In1 N3 Sc2 (P-3m1, #164) / PET-MAD-S 1.6 (machine-learned potential) / mean atomic volume 11.7 Å3/atom
rock salt lithium hydride, ε<sub>biax</sub> = +2% in the (001) plane, all other strains zero / PBEsol / strain energy per atom 1.883 meV/atom / average in-plane normal stress (+ tensile, − compressive) 1.819 GPa
alpha-PbO2-type GeO2 (Pbcn) / WC / ΔE relative to P3221 -100.6 meV/atom
Fe7 Mn2 O17 Sr4 (P1, #1) / r2SCAN / calculated lowest unoccupied minus highest occupied band energy on the Brillouin-zone sampling grid (can exceed the band gap, 0 if smaller than 0.1 eV) 0.31 eV
Ir1 O8 Ru1 Ti2 (Cmm2, #35), -2% strain applied along the [010] axis / PBE / mean atomic volume 10.7 Å3/atom
chromium tetraboride (CrB<sub>4</sub>) (Immm, #71) / PET-OMat-S (machine-learned potential) / mean atomic volume 7.4 Å3/atom [experimental value: volume 7.48 Å³/atom (293 K, diffraction)]
TaNbP2 (Imm2), -2% biaxial strain in the (010) plane / PBEsol / minimum optical phonon frequency ω<sub>min</sub> at the Γ point (imaginary modes negative) 170.2 cm-1
NaAlSi (P4/nmm), +0.75% biaxial strain in the (001) plane / PBEsol / ε<sub>⊥</sub> (normal to the (001) plane) -0.436 %
B1 In1 P2 (P-4m2, #115) / rSCAN / E<sub>f</sub> -0.02 eV/atom
Ge1 O1 Sc1 Ta1 (P-6m2, #187) / PBE (remark: doubtful: it includes the strain energy of another functional's geometry) / E<sub>f</sub> -1.07 eV/atom
GaAl2As2Sb (P3m1), on the lattice of GaAl2P2Sb / PET-OMat-S (machine-learned potential) / bulk modulus K 80 GPa
Mn2 Pd1 Zn1 (P4/mmm, #123), using the Mn<sub>2</sub>AuZn cell parameters / LDA (VWN) / N(E) within ~0.2 eV of E<sub>F</sub> 0.681 states/eV per atom / mean magnitude of the group velocity on the Fermi surface 4.276 10⁵ m/s / spin polarization near the Fermi level -41.61 % / highest spin moment of any atom 3.636 μ_B
Ca2 O6 Sn1 Zr1 (I4/m, #87) / r2SCAN / mass density 4.961 g/cm^3 / mean nearest-neighbor separation 2.133 Å / unit-cell edge length a 5.627 Å / cell length c 8.162 Å / average distance from the Ca site to its 12 nearest neighbors 2.858 Å
N2 Ta1 V1 (P3m1, #156), 1.5 GPa / PBE / N(E) within ~0.2 eV of E<sub>F</sub> 0.427 states/eV per atom / mean magnitude of the group velocity on the Fermi surface 2.552 10⁵ m/s
cubic calcium titanate / PBE / calculated bandgap 1.84 eV [experimental value: CaTiO3 (perovskite, Pnma): band gap 3.5 eV (approximate)]
zinc blende ZnTe, ε<sub>biax</sub> = +3.6% in the (001) plane, all other strains zero / PBE (remark: doubtful) / static relative permittivity 14.0 [experimental value: unstrained ZnTe (cubic, F-43m): static permittivity 10.4 (300 K)]